DFT results

According to r2SCAN meta-GGA, cesium rubidium tungsten fluoride (Cs<sub>2</sub>RbWF<sub>6</sub>) in Fm-3m has a V/N of 20.7 A^3/atom.
According to PET-OMat-S+D3(BJ) (machine-learned potential), Rb<sub>3</sub>TeH in Pm-3m has a V/N of 34.1 A^3/atom.
According to vdW-DF3-opt2, ZrTe2 in R-3m (+2.4% uniaxial strain along [11-20]) has a V/N of 31.4 A^3/atom.
According to rVV10, Sb<sub>2</sub>SeTe<sub>2</sub> in C2/m has a V/N of 32.2 A^3/atom. In experiments on Sb2SeTe2 (R-3m), the volume is 30.32 Å³/atom (302 K, diffraction).
At the DFT-LDA level, TlAlPAs in P-4m2 shows a V/N of 24.3 A^3/atom.
According to r2SCAN meta-GGA, magnesium zinc telluride (Mg<sub>5</sub>ZnTe<sub>6</sub>) in P-31m (uniaxial [0001] strain of +2%) has a V/N of 26.2 A^3/atom.
At the HSE06+D3(BJ) level, Hf<sub>3</sub>S<sub>2</sub>SeTe<sub>3</sub> in R3 (biaxially strained by -3% in the (0001) plane) shows a V/N of 24.1 A^3/atom.
At the AM05 level, chalcopyrite CdGeAs<sub>2</sub> in I-42d (uniaxial [110] strain of +1.5%) shows a V/N of 25.4 A^3/atom.